First-principles data

formula  space group  system  experimental value  method  result
(111)-oriented Mo3Al4Si2 surface  C2  -  -  r²SCAN  surface energy 2.0 J/m2
smithsonite (zinc(II) carbonate)  -  -  density = 4.4 g/cm³ (smithsonite)  rev-vdW-DF2  density 4.38 g/cm³; energy above competing phases -84 meV/atom
CaCe(PO4)2  I-4m2  -  -  the Bethe-Salpeter equation (on r2SCAN's bands)  binding energy of the lowest singlet exciton by the Bethe-Salpeter equation 1.147 eV; height of the lowest singlet exciton above the lowest triplet 162.0 meV; best-polarised oscillator strength of the first bright exciton 0.5 per nm³; total oscillator strength of the first bright exciton 0.17 per nm³; separation of the lowest singlet from the first that isn't dark 0.000 meV; height of the first bright exciton above the lowest singlet 0.000 meV
Ba3Ti3O6(BO3)2  P31m  -  -  r²SCAN  net moment 0.0 μB/atom
HfSi2O6  C2/c  -  -  Boltzmann equation in r2SCAN  share of the lattice thermal conductivity that is tunnelling between modes at 300 K by the Boltzmann equation in r2SCAN 2.81 %; ratio of the lattice thermal conductivity in r2SCAN at 300 K in the best direction to that in the worst 1.6; lattice thermal conductivity in r2SCAN at 300 K in the worst direction 8.45 W/(m K); mean width of the phonons, as a share of their frequency, in r2SCAN at 300 K 1.1 %; mean lattice thermal conductivity at 300 K by the Boltzmann equation in r2SCAN 10.44 W/(m K)
Sr2BeO3  Cmce  -  -  HSE  theoretical least direct gap 5.64 eV; theoretical band gap with spin-orbit coupling 5.51 eV
BaZnO2 (barium zinc oxide)  P3_121  -  -  PBEsol, with HSE06's band energies  acoustic phonons' share of the electrons' resistance, to the nearest 5% 5 %; momentum relaxation time of electrons 15 fs; electron mobility from full matrix elements, along the best axis 72 cm²/(V s); size of the Seebeck coefficient with 10¹⁸ electrons per cm³, by that model 330 μV/K; electrons' density-of-states mass on HSE06's bands 0.39 mₑ; electron mobility in the basal plane, where the crystal is tetragonal, trigonal or hexagonal 62 cm²/(V s)
SiS  Cmc21  -  -  Boltzmann equation in r2SCAN+D4  share of the lattice thermal conductivity that is tunnelling between modes at 300 K by the Boltzmann equation in r2SCAN 1.14 %; mean lattice thermal conductivity in r2SCAN with dispersion forces at 300 K 10.4 W/(m K); mean width of the phonons, as a share of their frequency, at 300 K by the Boltzmann equation in r2SCAN 2.48 %; lattice thermal conductivity in its worst direction at 300 K by the Boltzmann equation in r2SCAN 0.88 W/(m K); ratio of the best direction's lattice thermal conductivity to the worst's at 300 K by the Boltzmann equation in r2SCAN 18.33
ordered Mg0.5Hg0.5Te  I-42d  -  -  HSEsol  volume 34 Å³/atom
Hg3SeS2  Cc  -  -  HSE  theoretical least direct gap 0.15 eV; density 7.61 g/cm³; energy above competing phases 3 meV/atom
anatase (titanium(IV) oxide)  -  (101) slab  TiO2 (anatase, I41/amd): mean surface energy = 0.7 J/m²  r²SCAN  surface energy 0.7 J/m2
half-Heusler MgCuSn  -  wavelength: 633, thickness: 10  -  GGA-PBEsol  contrast of the reflectance between polarisations at 633 nm 0 points; mean absorption of a small sphere in water from 400 to 700 nm 9.8 μm² per μm³; mean absorption of a small sphere in water from 700 to 1350 nm 11.4 μm² per μm³; mean ε2 of the transitions between bands from 800 to 2500 nm 13.4
KAg2AsO4  I-42m  -  -  HSEsol  theoretical least direct gap 2.66 eV; theoretical band gap with spin-orbit coupling 1.75 eV; density 5.46 g/cm³; energy above competing phases -20 meV/atom
AgCuInGaTe4  I-4  -  -  r²SCAN  net moment 0.0 μB/atom
Mg3TiNi2  Fd-3m  -  -  r2SCAN with the coupling to phonons  Sommerfeld coefficient γ in r2SCAN, with any correction for spin-orbit coupling 7.46 mJ/(mol K²)
BaHfN2  P4/nmm  -  -  DD-r2SCANH with spin-orbit coupling  excess of the least direct gap over the band gap by DD-r2SCANH 0.00 eV
Sr2Pd3In  R-3m  -  -  r²SCAN  spin polarisation of the current, negative for the minority spin 0.00 %; lowest plasma frequency of any direction 3.69 eV; highest plasma frequency of any direction 4.47 eV; resistivity times mean free path 18.4 10⁻¹⁶ Ω m²; resistivity times mean free path, along the best axis 14.4 10⁻¹⁶ Ω m²; resistivity times mean free path, along the worst axis 21.4 10⁻¹⁶ Ω m²
BeZnSn2As4  I-42m  -  -  r2SCAN+rVV10  lattice thermal conductivity in its best direction at 300 K by the Boltzmann equation in r2SCAN 21.88 W/(m K)
CuMg30MnO32  P4/mmm  -  -  r2SCAN+U  shear modulus 121 GPa; Young's modulus 293 GPa
Mg3Zn2Ga3  Cmcm  -  -  r²SCAN  volume 18 Å³/atom
Zr4InSn7  I-4m2  -  -  r²SCAN  energy of formation -0.4 eV/atom
YB4  P4/mbm  -  volume = 10.16 Å³/atom (diffraction)  r2SCAN, at 300 K with vibrations  volume at 300 K with vibrations by r2SCAN 10.26 Å³ per atom
Ba2Ca2Bi2S  I4/mmm  -  -  G0W0@r2SCAN, with spin-orbit coupling where it matters, averaged at 300 K, over all directions  mean hole mass by G0W0 0.213 mₑ
CuGaGeS4  I-4  -  -  HSE  volume 20 Å³/atom